Simulation summary

Task: estimate the r²SCAN, harmonic result for AlB6Nb2 (space group P6/mmm).
Answer: lowest zone-center optical phonon frequency from r2SCAN (imaginary modes shown as negative) 144 1/cm, ω_max(Γ) (r2SCAN, no LO-TO splitting) 876 1/cm, r2SCAN frequency of the softest cell-doubling mode (imaginary shown as negative) 53 1/cm, max. imag. phonon freq. (r2SCAN, listed as negative, 0 if none) 0 1/cm, highest r2SCAN phonon frequency 898 1/cm and phonon DOS centroid (r2SCAN) 498 1/cm

Q: What does r²SCAN, harmonic give for Hf2TiO6 (space group P21/c)?
A: The lowest zone-center optical phonon frequency from r2SCAN (imaginary modes shown as negative) is 56 1/cm, the ω_max(Γ) (r2SCAN, no LO-TO splitting) is 834 1/cm, the r2SCAN frequency of the softest cell-doubling mode (imaginary shown as negative) is 33 1/cm, the max. imag. phonon freq. (r2SCAN, listed as negative, 0 if none) is 0 1/cm, the highest r2SCAN phonon frequency is 835 1/cm and the phonon DOS centroid (r2SCAN) is 378 1/cm.

Task: estimate the r²SCAN, harmonic result for Bi2MgO6Sn (space group P2_1/c).
Answer: lowest zone-center optical phonon frequency from r2SCAN (imaginary modes shown as negative) 48 1/cm, ω_max(Γ) (r2SCAN, no LO-TO splitting) 611 1/cm, r2SCAN frequency of the softest cell-doubling mode (imaginary shown as negative) 31 1/cm, max. imag. phonon freq. (r2SCAN, listed as negative, 0 if none) 0 1/cm, highest r2SCAN phonon frequency 622 1/cm and phonon DOS centroid (r2SCAN) 296 1/cm

Task: estimate the r²SCAN+rVV10, harmonic result for TeZn (space group P6_222).
Answer: lowest zone-center optical phonon frequency from r2SCAN (imaginary modes shown as negative) 51 1/cm, ω_max(Γ) (r2SCAN, no LO-TO splitting) 198 1/cm, r2SCAN frequency of the softest cell-doubling mode (imaginary shown as negative) 35 1/cm, max. imag. phonon freq. (r2SCAN, listed as negative, 0 if none) 0 1/cm, highest r2SCAN phonon frequency 206 1/cm and phonon DOS centroid (r2SCAN) 120 1/cm
As measured, TeZn (F-43m) has a highest zone-centre phonon of 176.8 cm⁻¹ (inelastic neutron scattering at room temperature).

Task: estimate the r²SCAN, harmonic result for In2OY4 (space group I4/mmm).
Answer: lowest zone-center optical phonon frequency from r2SCAN (imaginary modes shown as negative) 56 1/cm, ω_max(Γ) (r2SCAN, no LO-TO splitting) 410 1/cm, r2SCAN frequency of the softest cell-doubling mode (imaginary shown as negative) 20 1/cm, max. imag. phonon freq. (r2SCAN, listed as negative, 0 if none) 0 1/cm, highest r2SCAN phonon frequency 450 1/cm and phonon DOS centroid (r2SCAN) 148 1/cm

Q: What does r²SCAN, harmonic give for AuKO (space group I4/mmm)?
A: The lowest zone-center optical phonon frequency from r2SCAN (imaginary modes shown as negative) is 39 1/cm, the ω_max(Γ) (r2SCAN, no LO-TO splitting) is 555 1/cm, the r2SCAN frequency of the softest cell-doubling mode (imaginary shown as negative) is 26 1/cm, the max. imag. phonon freq. (r2SCAN, listed as negative, 0 if none) is 0 1/cm, the highest r2SCAN phonon frequency is 569 1/cm and the phonon DOS centroid (r2SCAN) is 214 1/cm.

Task: estimate the r²SCAN+rVV10, harmonic result for TbSb3Se6 (space group P21/m).
Answer: lowest zone-center optical phonon frequency from r2SCAN (imaginary modes shown as negative) 32 1/cm, ω_max(Γ) (r2SCAN, no LO-TO splitting) 227 1/cm, r2SCAN frequency of the softest cell-doubling mode (imaginary shown as negative) 13 1/cm, max. imag. phonon freq. (r2SCAN, listed as negative, 0 if none) 0 1/cm, highest r2SCAN phonon frequency 229 1/cm and phonon DOS centroid (r2SCAN) 121 1/cm

Task: estimate the r²SCAN, harmonic result for palmierite-type Ba3Nb2O8 (space group R-3m).
Answer: lowest zone-center optical phonon frequency from r2SCAN (imaginary modes shown as negative) -47 1/cm, ω_max(Γ) (r2SCAN, no LO-TO splitting) 856 1/cm, r2SCAN frequency of the softest cell-doubling mode (imaginary shown as negative) -47 1/cm, max. imag. phonon freq. (r2SCAN, listed as negative, 0 if none) -47 1/cm and highest r2SCAN phonon frequency 874 1/cm

Q: What does r²SCAN, harmonic give for LaTa2O6 (space group C2/m)?
A: The lowest zone-center optical phonon frequency from r2SCAN (imaginary modes shown as negative) is 77 1/cm, the ω_max(Γ) (r2SCAN, no LO-TO splitting) is 785 1/cm, the r2SCAN frequency of the softest cell-doubling mode (imaginary shown as negative) is -256 1/cm, the max. imag. phonon freq. (r2SCAN, listed as negative, 0 if none) is -256 1/cm and the highest r2SCAN phonon frequency is 790 1/cm.

Q: What does r²SCAN, harmonic give for BaF8La2 (space group C2/m)?
A: The lowest zone-center optical phonon frequency from r2SCAN (imaginary modes shown as negative) is 29 1/cm, the ω_max(Γ) (r2SCAN, no LO-TO splitting) is 414 1/cm, the r2SCAN frequency of the softest cell-doubling mode (imaginary shown as negative) is -47 1/cm, the max. imag. phonon freq. (r2SCAN, listed as negative, 0 if none) is -47 1/cm and the highest r2SCAN phonon frequency is 462 1/cm.

Q: What does r²SCAN, harmonic give for Ag3AsS4 (space group I-42m)?
A: The lowest zone-center optical phonon frequency from r2SCAN (imaginary modes shown as negative) is -7 1/cm, the ω_max(Γ) (r2SCAN, no LO-TO splitting) is 361 1/cm, the r2SCAN frequency of the softest cell-doubling mode (imaginary shown as negative) is 17 1/cm and the highest r2SCAN phonon frequency is 386 1/cm.

Q: What does r²SCAN, harmonic give for Ge2Ta (space group Pnma)?
A: The lowest zone-center optical phonon frequency from r2SCAN (imaginary modes shown as negative) is 82 1/cm, the ω_max(Γ) (r2SCAN, no LO-TO splitting) is 248 1/cm, the r2SCAN frequency of the softest cell-doubling mode (imaginary shown as negative) is 51 1/cm, the max. imag. phonon freq. (r2SCAN, listed as negative, 0 if none) is 0 1/cm, the highest r2SCAN phonon frequency is 251 1/cm and the phonon DOS centroid (r2SCAN) is 164 1/cm.